Computed values

[r2SCAN meta-GGA] Cu2NiSr (R3m): lattice constant a = 4.139 Å, cell length c = 15.44 Å, crystal density = 5.944 g/cm^3, average nearest-neighbor distance ⟨d_NN⟩ = 2.525 Å, average bond length from Cu to its 6 closest atoms = 2.427 Å
[r2SCAN meta-GGA] SnHg2GeP4 (I-4): lattice constant a = 5.819 Å, cell length c = 11.29 Å, crystal density = 6.224 g/cm^3, average nearest-neighbor distance ⟨d_NN⟩ = 2.421 Å, average bond length from P to its 4 closest atoms = 2.498 Å
[r2SCAN meta-GGA] ZnAuLa2Si2 (P-6m2): lattice constant a = 4.277 Å, cell length c = 8.764 Å, crystal density = 7.132 g/cm^3, average nearest-neighbor distance ⟨d_NN⟩ = 2.738 Å, average bond length from Si to its 3 closest atoms = 2.469 Å
[r2SCAN meta-GGA] Ag2YbLiP2 (P-3m1): lattice constant a = 4.226 Å, cell length c = 6.764 Å, crystal density = 7.263 g/cm^3, average nearest-neighbor distance ⟨d_NN⟩ = 2.619 Å, average bond length from P to its 10 closest atoms = 2.830 Å
[DFT (PBEsol)] RhNi3 (I4/mmm): lattice constant a = 3.549 Å, cell length c = 7.175 Å, crystal density = 10.25 g/cm^3, average nearest-neighbor distance ⟨d_NN⟩ = 2.509 Å, average bond length from Ni to its 12 closest atoms = 2.519 Å
[r2SCAN meta-GGA] Pd4Si (Cmmm): lattice constant a = 3.986 Å, b-axis length = 9.838 Å, cell length c = 3.880 Å, crystal density = 9.905 g/cm^3, average nearest-neighbor distance ⟨d_NN⟩ = 2.422 Å, average bond length from Pd to its 2 closest atoms = 2.425 Å [measured: Pd4Si (triclinic, P-1): density 10.67 g/cm³ (calculated from X-ray cell)]
[r2SCAN meta-GGA] BiInNiCo (Pmn21): lattice constant a = 3.977 Å, b-axis length = 5.163 Å, cell length c = 6.973 Å, crystal density = 10.24 g/cm^3, average nearest-neighbor distance ⟨d_NN⟩ = 2.578 Å, average bond length from Bi to its 6 closest atoms = 2.657 Å
[r2SCAN meta-GGA] Ca2AgO3 (C2/m): lattice constant a = 10.38 Å, b-axis length = 4.647 Å, cell length c = 3.449 Å, crystal density = 4.818 g/cm^3, average nearest-neighbor distance ⟨d_NN⟩ = 2.227 Å, β (conventional cell) = 102.2 °
[r2SCAN meta-GGA] PbInPt10 (Pmmm): lattice constant a = 3.949 Å, b-axis length = 4.062 Å, cell length c = 12.12 Å, crystal density = 19.41 g/cm^3, average nearest-neighbor distance ⟨d_NN⟩ = 2.797 Å, average bond length from Pt to its 12 closest atoms = 2.839 Å
[r2SCAN meta-GGA] RhCrNb2 (P4/mmm): lattice constant a = 3.110 Å, cell length c = 6.311 Å, crystal density = 9.270 g/cm^3, average nearest-neighbor distance ⟨d_NN⟩ = 2.678 Å, average bond length from Rh to its 14 closest atoms = 2.921 Å
[DFT (PBEsol)] Mg2Si (Fm-3m): lattice constant a = 6.325 Å, crystal density = 2.014 g/cm^3, average nearest-neighbor distance ⟨d_NN⟩ = 2.739 Å, average bond length from Mg to its 4 closest atoms = 2.739 Å [measured: a = 6.338 Å, density 1.94 g/cm³ (cubic, 298 K)]
[r2SCAN meta-GGA] In2N (P63mc): lattice constant a = 3.401 Å, cell length c = 10.37 Å, crystal density = 7.792 g/cm^3, average nearest-neighbor distance ⟨d_NN⟩ = 2.382 Å, average bond length from In to its 3 closest atoms = 2.387 Å